(010) In<sub>2</sub>Sn surface (space group C2/m), 6.7 Å film by PBE => calculated band gap 0.00 eV
Zr<sub>5</sub>HfCN<sub>5</sub> (space group P3m1), S atom occupying a N lattice site (S<sub>N</sub>) (site 1 of 5), 1 in 15 by MACE-MPA-0 (machine-learned potential) => substitution energy 1.64 eV
ordered Zr<sub>0.5</sub>Ti<sub>0.5</sub>Si<sub>2</sub> (space group Pm) by r2SCAN => volume 15.5 Å³/atom
ordered In<sub>0.5</sub>Sc<sub>0.5</sub>N (space group Pna2<sub>1</sub>) by RPBE => calculated smallest direct gap 2.452 eV
GaAl4P5 (space group R3m), (11-20) surface, 3.9 Å film by PBE => electron affinity 3.75 eV
CsTlI2 (space group P-3m1), (10-10) surface, 18.0 Å film by PBE => surface energy 0.08 J/m2
ScAlSb<sub>2</sub> (space group R3m), Zr atom occupying a Sc lattice site (Zr<sub>Sc</sub>), 1 in 7 by r2SCAN (remark: doubtful) => net spin moment of the cell 0.250 μB, largest spin moment on one atom 0.066 μB
Hf<sub>4</sub>TiCrC<sub>2</sub>N<sub>4</sub> (space group Amm2) by PBE => density of states within about 0.4 eV of the Fermi level 0.297 states/eV per atom, spin polarisation near the Fermi level 4.71 %, largest spin moment on one atom 2.223 μB
Ta<sub>2</sub>WRu (space group P4/mmm), Hf atom occupying a Ta lattice site (Hf<sub>Ta</sub>), 1 in 16 by PBEsol => density of states within about 0.4 eV of the Fermi level 0.527 states/eV per atom
In<sub>7</sub>As<sub>6</sub>Sb (space group I-4m2) by PBEsol => formation energy -0.16 eV/atom
enargite-type copper selenophosphate, neutral Se-site vacancy (V<sub>Se</sub>) (site 3 of 3), 32-atom cell, from the pure elements by PBE (remark: doubtful: it includes the strain energy of another functional's geometry) => formation energy 1.43 eV
tungstenite (tungsten disulfide) (space group P6<sub>3</sub>/mmc) by HSE06@PBE => calculated band gap 1.47 eV [observed: band gap = 1.35 eV (2H)]
In<sub>2</sub>AlAsSb<sub>2</sub> (space group P3m1), Si atom occupying an In lattice site (Si<sub>In</sub>) (next to 4 Sb), 5.56% Si by PBEsol => density of states within about 0.4 eV of the Fermi level 0.085 states/eV per atom
Li2CdPb (space group Fm-3m), In substituting for Cd, 1 in 8 by PBE+D3(BJ) (remark: doubtful: it includes the strain energy of another functional's geometry) => substitution energy -0.14 eV
GeSi<sub>2</sub>N<sub>4</sub> (space group P2<sub>1</sub>/m), neutral N-site vacancy (V<sub>N</sub>) (site 1 of 4), 28-atom cell, from the pure elements by PBEsol (remark: doubtful) => formation energy 3.59 eV
MnBi<sub>2</sub>Se<sub>2</sub>Te<sub>2</sub> (space group R3m), nanosheet, 2 layers by MACE-MPA-0+D3(BJ) (machine-learned potential) => cleavage energy 0.50 J/m2